DFT results

## hexagonal antiperovskite Ba3SbN [P63/mmc], (10-10) surface
DFT-r2SCAN results
ionization energy: 3.2 eV

## AlSb, (110) surface
DFT-r2SCAN results
ionization energy: 5.1 eV
experiment: ionisation energy = 5.22 eV ((110) face)

## Ba₃Si₄Te [Pnma], (100) surface
DFT-r2SCAN results
ionization energy: 3.1 eV

## AgCsSTe₂Zr [Cmcm], (010) surface
r2SCAN+rVV10 results
ionization energy: 2.2 eV